B2 ScCu in Pm-3m
functional: the RPA on formation and cohesion (on PBEsol's orbitals)
formation energy by the RPA: -0.28 eV per atom
cohesive energy by the RPA: 3.70 eV per atom

RbAg2VS4 in I-42m, #121
functional: GGA-PBE
formation energy: -0.65 eV per atom

quartz-type BPO4 in P3121
functional: DD-RSH-CAM
calculated excess of the least direct gap over the band gap by DD-RSH-CAM: 0.16 eV

NaIrIn4 in Fmmm, #69
functional: r²SCAN
density: 7.89 g/cm³
energy above competing phases: 74 meV/atom
cohesive energy: 3.16 eV/atom
states at Fermi level: 0.41 per eV per atom

Mg2CoH5 in I4mm
functional: r²SCAN
electronic permittivity by r2SCAN: 6.87

TiNbS2 in P-3m1
functional: GGA-PBE
density: 5.59 g/cm³
energy above competing phases: 37 meV/atom
cohesive energy: 5.81 eV/atom
states at Fermi level: 0.59 per eV per atom

TlAlSi2S6 in I4/mcm, #140
functional: r2SCAN+rVV10
net magnetic moment: 0.00 μB per atom

Ba2Mg(BO3)2 in R-3m, #166
functional: GGA-PBE
net magnetic moment: 0.00 μB per atom

CuGaBr4 in P-42c
functional: r2SCAN+rVV10
net magnetic moment: 0.00 μB per atom

Cs2NaAlBi2 in Ibam, #72
functional: HSE
calculated band gap: 1.19 eV

AgF2 in Cmce, #64
functional: r²SCAN
density: 5.79 g/cm³
energy above competing phases: -63 meV/atom
cohesive energy: 2.87 eV/atom
experimental value: AgF2 (Pbca): density 5.942 g/cm³ (293 K)

EuO(OH) in R3m
functional: r2SCAN+rVV10
density: 5.75 g/cm³
energy above competing phases: 106 meV/atom
cohesive energy: 4.97 eV/atom

MnTa3O6 in Immm, #71
functional: r2SCAN+U
density: 9.86 g/cm³
energy above competing phases: 18 meV/atom
states at Fermi level: 0.26 per eV per atom

AgInTe2 in P-4m2, #115
functional: r2SCAN+rVV10
volume: 33.4 Å³ per atom
experimental value: AgInTe2 (I-42d): volume 33.02 Å³/atom (diffraction)

Li7Bi2S3Br7 in P3m1, #156
functional: r2SCAN+D4
volume: 24.8 Å³ per atom

Mn2CrSe3 in P6_3/mcm, #193
functional: r²SCAN
net magnetic moment: 0.67 μB per atom